With RPBE, we obtain for tetragonal RuCo₂Pt₃Ni₂ in P4mm a net spin moment of 0.53 Bohr magnetons per atom. Calculations on triclinic CsSrCl₃ in P1 (lattice parameters set to CsSrBr₃ values) with PBE (remark: doubtful) yield a directionally averaged hole effective mass (harmonic mean) of 3.247 m0. Experimentally, Co (Fm-3m) has a saturation moment per atom of 1.7 μB (fcc, bulk phase value). With LDA, we obtain for fcc Co a net spin moment of 1.61 Bohr magnetons per atom. With PBE, we obtain for CoNiGeSi in P21 (-2% biaxial strain in the (001) plane) a D(E) averaged from about 0.2 eV below to about 0.2 eV above EF of 0.428 states/eV per atom, a strain energy of 7.135 meV per atom and an avg. in-plane stress (+ = tension) of -4.940 GPa. When InS (Pnnm) at ambient pressure is measured, the volume is 23.29 Å³/atom (diffraction). With r2SCAN, we obtain for tetragonal InS in I4/mcm (2 GPa) a volume per atom of 24.2 Å³ per atom. When Mg0.25Zn0.75Te (alloy, F-43m) is measured, the band gap is 2.4 eV (UV-vis-NIR transmittance). With PBE, we obtain for orthorhombic ordered Mg₀.₂₅Zn₀.₇₅Te in Pmm2 a calculated Eg (direct) of 1.280 eV. Experiment gives SiC (P63mc) a volume of 10.34 Å³/atom (8-layer polytype, diffraction). With BLYP, we obtain for 8H-SiC in P6₃mc a volume per atom of 10.8 Å³ per atom. With PBEsol, we obtain for monoclinic InNbO₂S₂ in P2₁ (biaxially strained by -1.6% in the (001) plane) a volume per atom of 15.4 Å³ per atom. Calculations on trigonal RuNi₃Si₂ in P3̄m1 with PET-OMat-S (machine-learned potential) yield a formation energy from the elements of -0.47 eV per atom. With r2SCAN+rVV10, we obtain for SnO in Pmn21 (-1% biaxial strain in the (010) plane) a longest Sn bond length in the first coordination shell of 2.124 Å and an out-of-plane strain normal to (010) of 0.239 %. With PBE0@PBE, we obtain for a 2D sheet of ordered AlSe₀.₅S₀.₅ a calculated bandgap of 3.48 eV. Calculations on Mg3Hg3Zn2Se8 in Cmm2 with LDA yield a directionally averaged hole effective mass (harmonic mean) of 0.215 m0. With PBEsol, we obtain for monoclinic PbHg₅S₃Se₃ in Cm a volume per atom of 28.1 Å³ per atom. Calculations on orthorhombic TiIr₂NbO₈ in Imm2 with LDA yield a volume per atom of 10.6 Å³ per atom. Calculations on rhombohedral BiRuFe₂O₆ in R3 with LDA yield a net spin moment of 0.09 Bohr magnetons per atom. With PBE+SOC, we obtain for a 2D sheet of ZrTe₂ a vacuum work function of 4.80 eV.